Simulation summary

Nb$_{3}$MoS$_{8}$ (R3m), ε$_{biax}$ = -3% in the (0001) plane by HSE06+D3(BJ) → V/N 16.6 Å^3/atom
SrO (P6$_{3}$/mmc) by rigid-ion Morse (force field) → V/N 21.0 Å^3/atom [experiment: SrO (Fm-3m): volume 17.18 Å³/atom (diffraction)]
PbGe$_{7}$ (Pmm2) by GGA-PBEsol → V/N 24.8 Å^3/atom
Sn$_{7}$C (Pm) by DFT-LDA → V/N 27.7 Å^3/atom